First-principles data

| Formula | Space group | Case | measured | Functional | Remark | Result |
|---|---|---|---|---|---|---|
| monoclinic B8CrMo | C2/m | - | - | PET-OMat-S (machine-learned potential) | - | Voigt–Reuss–Hill shear modulus 229.2 GPa; VRH Young's modulus 529.4 GPa |
| cubic lead titanate | Pm-3m | started as Pmmm | PbTiO3 (P4mm): Young's modulus = 81 GPa (298 K); PbTiO3 (phase not stated): Poisson's ratio = 0.2 (approximate, ceramic with PbTiO3 main phase) | LDA | - | Voigt–Reuss–Hill shear modulus 105.9 GPa; VRH Young's modulus 271.5 GPa; Voigt-Reuss-Hill Poisson ratio ν_VRH 0.282; polycrystalline longitudinal sound velocity 6.367 km s⁻¹; polycrystalline transverse sound velocity 3.511 km s⁻¹ |
| monoclinic Hg5Se2Te3 | Cm | - | - | Stillinger-Weber (force field) | - | Voigt–Reuss–Hill shear modulus 15.81 GPa; VRH Young's modulus 42.53 GPa; Voigt-Reuss-Hill Poisson ratio ν_VRH 0.345; polycrystalline longitudinal sound velocity 2.860 km s⁻¹; polycrystalline transverse sound velocity 1.391 km s⁻¹; θD^el 147.6 K |
| CoPt2NiSi4 | Pm | - | - | MACE-MPA-0 (machine-learned potential) | - | Voigt–Reuss–Hill shear modulus 80.75 GPa; VRH Young's modulus 211.4 GPa; Voigt-Reuss-Hill Poisson ratio ν_VRH 0.309; polycrystalline longitudinal sound velocity 5.545 km s⁻¹; polycrystalline transverse sound velocity 2.916 km s⁻¹; θD^el 407.2 K |
| orthorhombic GeSiTi2 | Pmmm | - | - | PET-OMAD-S (machine-learned potential) | - | Voigt–Reuss–Hill shear modulus 37.61 GPa; VRH Young's modulus 102.7 GPa |
| orthorhombic Co3PdSi8 | Pmmm | - | - | PET-OMat-S (machine-learned potential) | - | Voigt–Reuss–Hill shear modulus 40.04 GPa; VRH Young's modulus 110.0 GPa |
| orthorhombic Al3As2Sb | Imm2 | - | - | PET-MAD-S 1.6 (machine-learned potential) | - | Voigt–Reuss–Hill shear modulus 34.95 GPa; VRH Young's modulus 87.91 GPa |
| Ca2MnFeSi2 | P-4m2 | - | - | SevenNet-0 (machine-learned potential) | - | Voigt–Reuss–Hill shear modulus 24.78 GPa; VRH Young's modulus 58.57 GPa; second-order elastic constant C11 114.2 GPa; second-order elastic constant C12 24.68 GPa; second-order elastic constant C13 25.63 GPa; second-order elastic constant C33 18.45 GPa |
| rhombohedral Cd2SSe | R-3m | - | - | PBE | - | Voigt–Reuss–Hill shear modulus 30.19 GPa; VRH Young's modulus 78.66 GPa; second-order elastic constant C11 105.1 GPa; second-order elastic constant C12 47.01 GPa; second-order elastic constant C13 47.20 GPa; second-order elastic constant C33 104.7 GPa |
| hexagonal indium phosphide (InP) | P6_3mc | on the lattice of InAs | unstrained InP (F-43m): shear modulus = 33 GPa, Young's modulus = 89 GPa | PET-OMat-S+D3(BJ) (machine-learned potential) | - | Voigt–Reuss–Hill shear modulus 30.28 GPa; VRH Young's modulus 70.20 GPa; second-order elastic constant C11 77.19 GPa; second-order elastic constant C12 17.38 GPa; second-order elastic constant C13 7.43 GPa; second-order elastic constant C33 90.31 GPa |
| tetragonal NSiW2 | P4/mmm | - | - | PET-OMat-S (machine-learned potential) | - | Voigt–Reuss–Hill shear modulus 53.63 GPa; VRH Young's modulus 149.4 GPa; second-order elastic constant C11 312.9 GPa; second-order elastic constant C12 305.2 GPa; second-order elastic constant C13 95.46 GPa; second-order elastic constant C33 474.1 GPa |
| rhombohedral Li2NbO6V | R-3 | - | - | CHGNet 0.3.0 (machine-learned potential) | - | Voigt–Reuss–Hill shear modulus 74.89 GPa; VRH Young's modulus 190.2 GPa; second-order elastic constant C11 237.8 GPa; second-order elastic constant C12 75.71 GPa; second-order elastic constant C13 98.19 GPa; second-order elastic constant C33 222.3 GPa |
| cubic GePb | F-43m | - | - | PET-OMAD-S (machine-learned potential) | - | Voigt–Reuss–Hill shear modulus 10.26 GPa; VRH Young's modulus 28.28 GPa; second-order elastic constant C11 45.11 GPa; second-order elastic constant C12 35.67 GPa; second-order elastic constant C44 17.11 GPa |
| orthorhombic Ge2Si2TiV | F222 | - | - | PET-OMAD-S (machine-learned potential) | - | Voigt–Reuss–Hill shear modulus 107.7 GPa; VRH Young's modulus 258.1 GPa; Voigt-Reuss-Hill Poisson ratio ν_VRH 0.198; polycrystalline longitudinal sound velocity 6.933 km s⁻¹; polycrystalline transverse sound velocity 4.255 km s⁻¹; θD^el 580.6 K |
| rhombohedral BiSbTe3 | R3m | - | - | LDA | - | Voigt–Reuss–Hill shear modulus 27.81 GPa; VRH Young's modulus 69.59 GPa; second-order elastic constant C11 88.72 GPa; second-order elastic constant C12 22.49 GPa; second-order elastic constant C13 34.53 GPa; second-order elastic constant C33 61.19 GPa |
| trigonal CdMgS2 | P3m1 | - | - | LDA | - | Voigt–Reuss–Hill shear modulus 17.70 GPa; VRH Young's modulus 48.64 GPa; second-order elastic constant C11 90.20 GPa; second-order elastic constant C12 55.98 GPa; second-order elastic constant C13 48.10 GPa |
| GeHfO4 | F-43m | - | - | SevenNet-l3i5 (machine-learned potential) | - | Voigt–Reuss–Hill shear modulus 17.73 GPa; VRH Young's modulus 49.89 GPa; second-order elastic constant C11 105.2 GPa; second-order elastic constant C12 82.04 GPa; second-order elastic constant C44 23.62 GPa; Voigt-Reuss-Hill Poisson ratio ν_VRH 0.407 |
| gallium antimonide (GaSb) | - | - | shear modulus = 34.2 GPa (isotropic average of measured elastic constants), Young's modulus = 76 GPa (sphalerite), C11 = 88.5 GPa (ZnS type, single crystal, adiabatic), C12 = 40.4 GPa (single crystal, 298 K, adiabatic), C44 = 43.3 GPa (zincblende, single crystal) | PBEsol+D3(BJ) | - | Voigt–Reuss–Hill shear modulus 32.59 GPa; VRH Young's modulus 82.08 GPa; second-order elastic constant C11 86.81 GPa; second-order elastic constant C12 41.93 GPa; second-order elastic constant C44 41.85 GPa |
| cubic titanium arsenide (TiAs) | Fm-3m | - | - | PET-OMAD-S (machine-learned potential) | - | Voigt–Reuss–Hill shear modulus 64.83 GPa; VRH Young's modulus 165.0 GPa; second-order elastic constant C11 281.6 GPa; second-order elastic constant C12 40.74 GPa; second-order elastic constant C44 41.70 GPa; Voigt-Reuss-Hill Poisson ratio ν_VRH 0.273 |
| MgCr4S6 | R-3 | - | - | PET-OMat-S (machine-learned potential) | - | Voigt–Reuss–Hill shear modulus 48.97 GPa; VRH Young's modulus 114.3 GPa; second-order elastic constant C11 117.6 GPa; second-order elastic constant C12 25.73 GPa; second-order elastic constant C13 25.62 GPa; second-order elastic constant C33 126.0 GPa |
| trigonal Cd2MgS2Se | P3m1 | - | - | MACE-MPA-0 (machine-learned potential) | - | Voigt–Reuss–Hill shear modulus 15.04 GPa; VRH Young's modulus 40.88 GPa; second-order elastic constant C11 75.40 GPa; second-order elastic constant C12 38.86 GPa; second-order elastic constant C13 32.17 GPa; second-order elastic constant C33 78.80 GPa |
| Ta2S5 | C2/m | - | - | PET-OMAD-S (machine-learned potential) | doubtful: it relaxed to a cell whose proportions differ from the given one's by over 8% | Voigt–Reuss–Hill shear modulus 33.76 GPa; VRH Young's modulus 87.72 GPa; Voigt-Reuss-Hill Poisson ratio ν_VRH 0.299; polycrystalline longitudinal sound velocity 4.764 km s⁻¹; polycrystalline transverse sound velocity 2.551 km s⁻¹; θD^el 294.6 K |
| orthorhombic Ge2O8SiSn | Cmm2 | - | - | PBEsol | - | Voigt–Reuss–Hill shear modulus 130.0 GPa; VRH Young's modulus 328.7 GPa; mh* (harmonic average over directions) 1.332 m₀ |
| trigonal GeSiSn2 | P3m1 | - | - | RPBE | doubtful | Voigt–Reuss–Hill shear modulus 31.30 GPa; VRH Young's modulus 76.69 GPa; second-order elastic constant C11 93.37 GPa; second-order elastic constant C12 26.92 GPa; second-order elastic constant C13 17.82 GPa; second-order elastic constant C33 106.7 GPa |
| cubic CsPbCl3 | Pm-3m | - | shear modulus = 5.67 GPa (cubic perovskite, single crystal, 323 K, isotropic Hill average from single-crystal elastic constants, ultrasonic pulse), C44 = 5.04 GPa (by ultrasound), Poisson's ratio = 0.373 (cubic perovskite, 323 K, Hill average of single-crystal constants, pulse ultrasonic elastic constants) | PET-OMat-S (machine-learned potential) | - | Voigt–Reuss–Hill shear modulus 9.38 GPa; VRH Young's modulus 24.62 GPa; second-order elastic constant C11 49.09 GPa; second-order elastic constant C12 8.40 GPa; second-order elastic constant C44 5.25 GPa; Voigt-Reuss-Hill Poisson ratio ν_VRH 0.313 |
| tetragonal LuS4Ta | P-4m2 | - | - | SevenNet-0 (machine-learned potential) | - | Voigt–Reuss–Hill shear modulus 26.79 GPa; VRH Young's modulus 74.40 GPa; second-order elastic constant C11 156.9 GPa; second-order elastic constant C12 110.5 GPa; second-order elastic constant C13 72.54 GPa; second-order elastic constant C33 176.5 GPa |
| orthorhombic AlHO2 | Pmn2_1 | - | shear modulus = 145.2 GPa (single crystal, Brillouin scattering) | PBE+D3(BJ) | - | Voigt–Reuss–Hill shear modulus 145.1 GPa; VRH Young's modulus 337.9 GPa; ΔE (vs. Pnma phase) 21.01 meV atom⁻¹ |
| Co6Ag | P-3m1 | - | - | EAM (force field) | - | Voigt–Reuss–Hill shear modulus 54.57 GPa; VRH Young's modulus 147.3 GPa; second-order elastic constant C11 230.8 GPa; second-order elastic constant C12 139.3 GPa; second-order elastic constant C13 110.3 GPa; second-order elastic constant C33 289.3 GPa |
| SnSiO4 | Pmma | - | - | rigid-ion Morse (force field) | - | Voigt–Reuss–Hill shear modulus 22.04 GPa; VRH Young's modulus 61.49 GPa; Voigt-Reuss-Hill Poisson ratio ν_VRH 0.395; polycrystalline longitudinal sound velocity 6.971 km s⁻¹; polycrystalline transverse sound velocity 2.909 km s⁻¹; θD^el 347.6 K |
| rhombohedral HfMg2O6Sn | R3 | - | - | MACE-MPA-0 (machine-learned potential) | - | Voigt–Reuss–Hill shear modulus 75.17 GPa; VRH Young's modulus 193.1 GPa; second-order elastic constant C11 273.2 GPa; second-order elastic constant C12 114.0 GPa; second-order elastic constant C13 83.08 GPa; second-order elastic constant C33 241.2 GPa |
| cadmium telluride (CdTe) | - | on the lattice of HgTe | unstrained CdTe (F-43m): shear modulus = 14.2 GPa, C12 = 36.5 GPa (single crystal, 293 K, ultrasonic), C44 = 20 GPa (single crystal); unstrained CdTe (zincblende, F-43m): Young's modulus = 37 GPa, C11 = 53.51 GPa (298 K) | WC | - | Voigt–Reuss–Hill shear modulus 14.62 GPa; VRH Young's modulus 38.87 GPa; second-order elastic constant C11 49.97 GPa; second-order elastic constant C12 32.01 GPa; second-order elastic constant C44 20.27 GPa |
| trigonal SeTeZn2 | P3m1 | - | - | PET-OMat-S (machine-learned potential) | - | Voigt–Reuss–Hill shear modulus 22.71 GPa; VRH Young's modulus 58.63 GPa; second-order elastic constant C11 79.05 GPa; second-order elastic constant C12 35.54 GPa; second-order elastic constant C13 24.27 GPa; second-order elastic constant C33 94.59 GPa |